First-principles data

DFT (r2SCAN) predicts that Rb₂LiV₃F₁₂ [R-3m] has a net magnetic moment μ of 0.33 μB/atom.
DFT (PBEsol) predicts that CaMnFeP₂ [I-4m2] (remark: doubtful) has a net magnetic moment μ of 0.10 μB/atom.
PBE+U predicts that rubidium nickel chloride (RbNiCl₃) [P6₃/mmc] (+2% strain along [0001], no Poisson relaxation) has a net magnetic moment μ of 0.40 μB/atom.
DFT (PBE) predicts that cubic BaFeO3 [Pm-3m] (spins ferromagnetic) has a net magnetic moment μ of 0.74 μB/atom. When BaFeO3 (cubic perovskite, Pm-3m) is measured, the saturation moment per atom is 0.7 μB (powder, in a saturating field, magnetisation).
HSEsol gives rhombohedral perovskite lanthanum cobaltite a net magnetic moment μ of 0.40 μB/atom. In experiments on LaCoO3 (phase not stated), the saturation moment per atom is 0.14 μB (epitaxial film under tensile strain).
DFT (PBE) predicts that Fe₂PdAs [I-4] has a net magnetic moment μ of 1.17 μB/atom.
DFT (PBE) predicts that Hf₂V₂Pd₄Si₇ [I4/mmm] has a net magnetic moment μ of 0.04 μB/atom.
hybrid DFT (HSE06) gives Li₂FeCoO₄ [C2/m] a net magnetic moment μ of 0.62 μB/atom.
PBE+rVV10L predicts that NiAs-type chromium antimonide (-1% [11-20] uniaxial strain) has a net magnetic moment μ of 1.40 μB/atom.
RPBE gives BaSrFeBiO6 [F-43m] (remark: not the ground state) a net magnetic moment μ of 0.30 μB/atom.
DFT (r2SCAN) gives Co₇Ir₃ [P3m1] a net magnetic moment μ of 1.46 μB/atom.
DFT (r2SCAN) predicts that β-Fe₂PO₅ has a net magnetic moment μ of 0.00 μB/atom.
DFT (PBE) predicts that MgMn₅S₃Se₃ [P3m1] ((10-10) in-plane biaxial strain of +1.5%) has a net magnetic moment μ of 2.08 μB/atom.
DFT (r2SCAN) gives a freestanding sheet of vanadium diselenide (VSe₂) (both in-plane lattice constants changed by +1.5%) (remark: not the ground state) a net magnetic moment μ of 0.36 μB/atom.
DFT (PBEsol) gives VLiI₂F [P2/m] a net magnetic moment μ of 0.00 μB/atom.
DFT-LDA gives GaVCGe [P3m1] (at 4.5 GPa) (remark: doubtful) a net magnetic moment μ of 0.03 μB/atom.
hybrid DFT (HSE06) gives TaMo₃S₅Se₃ [P3m1] ((0001) plane strained biaxially by +3%, remaining dimensions unchanged) a net magnetic moment μ of 0.00 μB/atom.
hybrid DFT (HSE06) predicts that Y2VAs2O2 [P-6m2] (at 2.5 GPa) has a net magnetic moment μ of 0.43 μB/atom.
DFT (PBEsol) predicts that Sc₂MnSe₄ [Fd-3m] (-4.5% strain along [001], no Poisson relaxation) has a net magnetic moment μ of 0.71 μB/atom. Experiment gives unstrained Sc2MnSe4 (Fd-3m) a saturation moment per atom of 0.6786 μB (single crystal, in a saturating field, 0.5 K, pulsed-field magnetization to 23 T).
DFT (PBEsol) gives Fe3Ni [Fm-3m] (at 3 GPa) a net magnetic moment μ of 2.10 μB/atom.
DFT (PBEsol) predicts that CrFeB2 [Pmc21] has a net magnetic moment μ of 0.47 μB/atom.
DFT (PBEsol) predicts that MnFeNi₆ [P4/mmm] ((001) in-plane biaxial strain of -0.5%) has a net magnetic moment μ of 1.22 μB/atom.
DFT (r2SCAN) gives BaMn4O8 [I4/m] a net magnetic moment μ of 1.08 μB/atom.
DFT (r2SCAN) predicts that Fe₃Ge [Pm-3m] (-1.5% [110] uniaxial strain) has a net magnetic moment μ of 1.95 μB/atom. Experiment gives unstrained Fe3Ge (cubic, Pm-3m) a saturation moment per atom of 1.65 μB.
hybrid DFT (HSE06) gives manganese(II) chloride (MnCl₂) [C2/m] ((001) in-plane biaxial strain of +2.4%) a net magnetic moment μ of 0.00 μB/atom.
PBE+U gives MgB₂CrO₆ [R-3] a net magnetic moment μ of 0.20 μB/atom.
DFT (PBEsol) predicts that Mg₂Mn₃AlTe₈ [R-3m] has a net magnetic moment μ of 0.82 μB/atom.
DFT (PBEsol) gives WTi3O8 [C222] (+3% biaxial strain in the (010) plane, other dimensions held) a net magnetic moment μ of 0.09 μB/atom.
vdW-DF-cx gives NaLiFe2F6 [Amm2] (spins alternating (100) planes) a net magnetic moment μ of 0.00 μB/atom.
DFT (PBEsol) predicts that YHfFe₂Co₂ [Imm2] has a net magnetic moment μ of 0.83 μB/atom.
DFT (PBE) predicts that IrFe [R-3m] has a net magnetic moment μ of 0.00 μB/atom.
DFT (PBE) gives Fe₂Ni [P-3m1] ((0001) in-plane biaxial strain of -1%) a net magnetic moment μ of 1.89 μB/atom.